First-principles data

1. monoclinic ordered BiAl0.75Ga0.25O3 in No. 3: SevenNet-0 (machine-learned potential) formation energy per atom -2.00 eV per atom
2. trigonal AlYSi2 in No. 164, neutral missing Y atom (V_Y), relative to the pure elements, supercell of 32 atoms: MS-B86bl (remark: doubtful) defect formation enthalpy ΔH_f 3.07 eV
3. tetragonal InHf5(110) slab in No. 123, 6.6-Å-thick slab: MS-B86bl (remark: doubtful: it includes the strain energy of another functional's geometry) surface energy γ 1.60 J m-2
4. orthorhombic AuRh2La5 in No. 69, neutral Au on the La site (Au_La) (site 1 of 3), 32-atom supercell: r²SCAN average nearest-neighbor outward relaxation at the defect site 0.071 Å, maximum host-atom displacement Δr_max 0.267 Å
5. rhombohedral Cu2NiSr in No. 160: GGA-PBEsol Debye temperature from elastic wave velocities 283.2 K
6. tetragonal Sn2Nb(001) slab in No. 139, 4.6-Å-thick slab: GGA-PBEsol surface energy γ 1.16 J m-2
7. trigonal Zn5MgSe2Te4 in No. 156, neutral Se on the Te site (Se_Te) (site 4 of 4), 36-atom supercell: r²SCAN average nearest-neighbor outward relaxation at the defect site -0.134 Å, maximum host-atom displacement Δr_max 0.141 Å
8. θ-Al2O3 in C2/m, (100) surface, 17.2 Å film: DFT-LDA (remark: doubtful: it includes the strain energy of another functional's geometry) surface energy γ 0.96 J m-2 [experiment: Al2O3 (phase not stated): mean surface energy 0.905 J/m² (face)]
9. MoNi8 in I4/mmm, (100) surface, 11.2 Å film: AM05 computed band gap E_g 0.00 eV
10. orthorhombic VK2Cl3F(010) slab in No. 71, 9.8-Å-thick slab: PBEsol+DMFT (remark: not the ground state) largest local d moment surviving at long times in the paramagnet 2.967 μ_B, maximum instantaneous local moment of a d shell 3.020 μ_B
11. La2Pd6Sn in P-3: r²SCAN (remark: doubtful: the average over energy may be far from the value at the Fermi level itself, and can even change the other way) density of electronic states g(E) within roughly 0.4 eV on either side of the Fermi level 0.508 states/eV per atom
12. Nb4WC2N3 in P3m1, F substituting for C (site 1 of 2), 1 in 8: HSE energy of substitution -2.02 eV
13. Ta4Ni5Sn5 in I-4, neutral Sn vacancy (9-fold site), 28-atom cell: r²SCAN+rVV10+SOC computed energy gap between occupied and unoccupied states 0.086 eV
14. t-HfO2(100) slab, 8.9-Å-thick slab: r²SCAN (remark: doubtful: the cell's symmetry or starting geometry may have kept it from a lower structure) surface energy γ 1.75 J m-2
15. SrPt2In3 in Cmcm, (110) surface, 13.5 Å film: SG4 work function φ 2.51 eV
16. NaIn2BiI6 in R3: MACE-MPA-0 (machine-learned potential) stiffness matrix element C44 3.68 GPa, Voigt-Reuss-Hill Poisson ratio ν_VRH 0.379
17. orthorhombic W3GeSi5 in No. 42: HSE (remark: doubtful: it includes the strain energy of another functional's geometry) formation energy per atom -0.29 eV per atom
18. monoclinic V3HfO8 in No. 8, neutral missing vanadium atom (Va_V) (site 1 of 3), relative to the pure elements, supercell of 36 atoms: HSE (remark: doubtful: it includes the strain energy of another functional's geometry) defect formation enthalpy ΔH_f 5.42 eV
19. Pd8SbTe2, (100) film, about 7 Å thick (on the ordered crystal's own axes): HSE computed band gap E_g 0.00 eV
20. tetradymite-type Sb2SeTe2, Ca incorporated on the Sb sublattice (Ca_Sb), 1 in every 14 substituted: mBEEF computed widest gap in the density of states around E_F 0.404 eV, computed energy gap between occupied and unoccupied states 0.000 eV [experiment: undoped Sb2SeTe2 (R-3m): band gap 0.34 eV (296 K, optical transmission)]
21. orthorhombic FeMnGe in No. 59, Os incorporated on the Fe sublattice (Os_Fe), 1 in every 8 substituted: r²SCAN+rVV10 (remark: doubtful: it includes the strain energy of another functional's geometry) energy of substitution 0.59 eV
22. Ir2Ti2Mg, (101) film, slab thickness of about 11 Å, indexed in the ordered cell, Ir atoms nearest the surface replaced with Rh: HSE03 density of electronic states g(E) within roughly 0.2 eV on either side of the Fermi level 0.558 states/eV per atom
23. monoclinic SnCaBa2Te4 in No. 10: HSE cell length a 8.225 Å, b-axis lattice constant 4.740 Å, c 8.240 Å, mass per unit volume 5.171 g/cm^3, average nearest-neighbor distance ⟨d_NN⟩ 3.305 Å, average bond length from Sn to its 6 closest atoms 3.255 Å
24. tetragonal In4AuNi(101) slab in No. 123, 14.6-Å-thick slab: r²SCAN density of electronic states g(E) within roughly 0.2 eV on either side of the Fermi level 0.428 states/eV per atom